Calculated properties

rock-salt vanadium monohydride by PBEsol => density of states within about 0.2 eV of the Fermi energy 0.772 states/eV per atom, Fermi velocity averaged over the Fermi surface 3.113 10⁵ m/s
GaAl3O6 in R-3, +2% biaxial strain in the (0001) plane by LDA => V/N 9 Å^3/atom
rhombohedral barium titanate by PBE (remark: without LO-TO splitting) => maximum zone-center phonon frequency (no LO-TO splitting) 541 cm-1; vs measured: highest zone-centre phonon 522 cm⁻¹ (single crystal, Raman scattering)
trigonal Se (selenium) in P3121, (0001) in-plane biaxial strain of -2.4% by revPBE+D3(BJ) (remark: doubtful: the gap is so narrow that the bands may be crossed or inverted) => theoretical VBM–CBM gap 0.1 eV; vs measured: unstrained Se (hexagonal (grey, metallic), P3121): band gap 1.79 eV (300 K)
PbMnCl2I2, ultrathin sheet by HSE03 => electron affinity 3.2 eV
zabuyelite (Li2CO3) in C2/c, -0.75% biaxial strain in the (100) plane by PBE => theoretical minimum vertical band gap 5.219 eV; vs measured: unstrained Li2CO3 (C2/c): optical gap 7.5 eV (roughly, between 7.1 and 7.6 eV by the onset's assumed shape, at 295 K, by reflection electron energy loss spectroscopy)
L12 trinickel silicide, P = 2.5 GPa by WC => theoretical VBM–CBM gap 0.0 eV; vs measured: Ni3Si (Pm-3m) at ambient pressure: band gap 0 eV (metallic, no gap)
hexagonal Zr10Al3Sn3 in P-62m by PBE => calculated density 6.371 g cm⁻³, average distance from each atom to its closest neighbor 2.861 Å, lattice parameter a 8.405 Å, lattice parameter c 5.749 Å, average Sn-site bond length (11 nearest neighbors) 3.077 Å